{"formula": "Au2AsS2", "sg": "P-1", "xc": "r2SCAN+rVV10", "calculated band-gap energy [eV]": 0.80}
{"formula": "KAsF6", "sg": "R-3", "xc": "HSE06 hybrid DFT", "calculated band-gap energy [eV]": 8.49}
{"formula": "Ag2TeI4", "sg": "P42/mnm", "xc": "HSE06 hybrid DFT", "calculated band-gap energy [eV]": 2.00}
{"formula": "FeSi", "sg": "Pnma", "xc": "r2SCAN meta-GGA", "calculated band-gap energy [eV]": 0.00, "expt.": "FeSi (P213): band gap = 0.06 eV (electrical transport)"}
{"formula": "BaCuSn", "sg": "P4/nmm, tetragonal", "xc": "DFT (PBE)", "calculated band-gap energy [eV]": 0.00}
{"formula": "RbBi2F7", "sg": "Cmmm", "xc": "G0W0 with spin-orbit coupling", "calculated band-gap energy [eV]": 5.54}
{"formula": "Li2MgO2", "sg": "P21/c, monoclinic", "xc": "HSE06 hybrid DFT", "calculated band-gap energy [eV]": 5.80}
{"formula": "Ba3Cu2Ge7S18", "sg": "P1, triclinic", "xc": "HSEsol", "calculated band-gap energy [eV]": 2.27}